Within DD-RSH-CAM, Mg$_7$Al$_{22}$O$_{40}$ in Cm is found to have a calculated band gap of 7.76 eV. Within r²SCAN, MnAs$_3$ in Im$\bar{3}$ is found to have a calculated band gap of 0.00 eV. Within HSE, Zn$_8$WP$_8$Se$_7$S$_{16}$ in Cm is found to have a calculated band gap of 1.30 eV. Within HSE, GeS$_2$F$_{12}$ in Pnnm is found to have a calculated band gap of 7.25 eV. Co$_2$PdTa$_4$Se$_{12}$ in C2/m was studied in r2SCAN+rVV10, where its calculated band gap equals 0.00 eV. Within HSE, HfTi$_4$N$_4$ in I4/m is found to have a calculated band gap of 0.00 eV. La$_3$ZnO in Cmcm was studied in r2SCAN+rVV10, where its calculated band gap equals 0.00 eV. In the lab, MgSe (F-43m) shows a band gap of 4.05 eV (zinc blende, 300 K). zinc-blende magnesium selenide in F$\bar{4}$3m was studied in DD-r2SCANH with spin-orbit coupling, where its calculated band gap equals 4.51 eV. thortveitite-type cadmium pyroarsenate in C2/m was studied in HSE, where its calculated band gap equals 3.71 eV. Measurements on LiAsSe2 (Cc) find a band gap of 1.06 eV (powder). Within r2SCAN+rVV10, beta-LiAsSe$_2$ is found to have a calculated band gap of 0.79 eV. Ca$_4$As$_3$ in Pbam was studied in HSE, where its calculated band gap equals 1.13 eV. Within HSE, Sr3GeO in Pnma is found to have a calculated band gap of 0.78 eV. ordered Hg$_{0.25}$Zn$_{0.75}$S in Pmn2$_1$ was studied in DD-r2SCANH with spin-orbit coupling, where its calculated band gap equals 2.79 eV. Lu17Al6TaO36 in P1 was studied in HSE, where its calculated band gap equals 1.76 eV. Within r²SCAN, CuTl$_2$As in R3m is found to have a calculated band gap of 0.00 eV. Within HSE, AgIn3Sb2Te2 in P-4m2 is found to have a calculated band gap of 0.44 eV. Within r²SCAN, Co2Pt3 in R-3m is found to have a calculated band gap of 0.00 eV. Within G0W0 with spin-orbit coupling, Ag2InBS4 in I-4 is found to have a calculated band gap of 2.19 eV. Within PBE0, Y$_{11}$RhF$_{36}$ in P1 is found to have a calculated band gap of 5.05 eV. Within HSE, YMgIr in Pnma is found to have a calculated band gap of 0.00 eV. PbB4O7 in Pmn21 was studied in HSE, where its calculated band gap equals 5.62 eV. Within HSE, ordered Ba$_{1.5}$Ca$_{0.5}$PBr in Cm is found to have a calculated band gap of 2.03 eV. Within r²SCAN, Ti$_3$AsNH in Cmcm is found to have a calculated band gap of 0.00 eV. Measurements on In0.75Al0.25P (alloy, P63mc) find a band gap of 2.05 eV (nanostructure, 300 K, cathodoluminescence). Within HSE, ordered In$_{0.75}$Al$_{0.25}$P in P$\bar{4}$m2 is found to have a calculated band gap of 1.89 eV. Within r²SCAN, TiTa$_5$C$_4$ in C2/m is found to have a calculated band gap of 0.00 eV. In$_3$AsSe$_6$ in Cm was studied in HSE06+D3, where its calculated band gap equals 0.75 eV. Within HSE, MgRhSb in F$\bar{4}$3m is found to have a calculated band gap of 0.00 eV. Within HSE, Cu3ScSe3 in R-3 is found to have a calculated band gap of 1.68 eV. Within HSE06+D3, PbZrS$_3$ in Pnma is found to have a calculated band gap of 1.67 eV. Within HSE, rubidium metatitanate (Rb$_2$TiO$_3$) in Cmce is found to have a calculated band gap of 5.62 eV. Within r²SCAN, PbNb2O6 in C2/m is found to have a calculated band gap of 2.89 eV. Within r²SCAN, KAg$_5$Cd$_7$ in Imm2 is found to have a calculated band gap of 0.00 eV.